MACE-MPA-0 (machine-learned potential) run on tetragonal ScMn3Pd12 (space group P4/mmm) finished: cell volume per atom = 15.6 A^3/atom
DFT-HSE06 run on tetragonal Sc5P4S (space group I4/mmm) finished: density of electronic states g(E) within roughly 0.2 eV on either side of the Fermi level = 0.154 states/eV per atom
DFT-r2SCAN run on tetragonal CaNiO2 (space group P4/mmm), at p = 8 GPa (remark: doubtful: the run may have ended in a false, metastable or unconverged electronic or spin state) finished: Fermi-surface average of vF = 2.323 10⁵ m/s, spin polarisation near the Fermi level = -60.94 %, maximum local spin moment = 0.336 μ_B
SCAN run on cubic Si3Bi4 (space group P-43m), at p = 2 GPa finished: cell volume per atom = 29.8 A^3/atom
DFT-HSE06 run on orthorhombic Al3P2Sb (space group Immm) finished: density of electronic states g(E) within roughly 0.2 eV on either side of the Fermi level = 0.183 states/eV per atom
HSE12s run on Sr3Ir7Cu2 (space group R-3m), at 2.5 GPa (remark: doubtful) finished: density of electronic states g(E) within roughly 0.4 eV on either side of the Fermi level = 0.509 states/eV per atom
PET-OMat-S (machine-learned potential) run on VFe2Pd6 (space group Fmmm), -2% uniaxial strain along [001] finished: cell volume per atom = 14.4 A^3/atom
PET-OMat-S (machine-learned potential) run on tetragonal HfWO4 (space group P4/nmm) (remark: without LO-TO splitting) finished: ω_max(Γ) = 659 1/cm
PET-OMat-S (machine-learned potential) run on tetragonal NiAuSb4 (space group P4/mmm) finished: elastic modulus C11 = 75.56 GPa, elastic modulus C12 = 79.17 GPa, elastic modulus C13 = 63.07 GPa, elastic modulus C33 = 97.12 GPa, elastic modulus C44 = -4.89 GPa
PET-OMat-S (machine-learned potential) run on hexagonal ScTiNi (space group P-62m) finished: bulk modulus = 103 GPa
CHGNet 0.3.0 (machine-learned potential) run on cubic Ta3Sn (space group Pm-3n), +1% (110) biaxial strain finished: cell volume per atom = 19.0 A^3/atom [experimental value: unstrained Ta3Sn (Pm-3n): volume 18.36 Å³/atom (diffraction)]
DFT-PBEsol run on cubic Cs2KVBr6 (space group Fm-3m), ferromagnetic (111) planes stacked antiferromagnetically finished: net magnetization = 0.00 μ_B/atom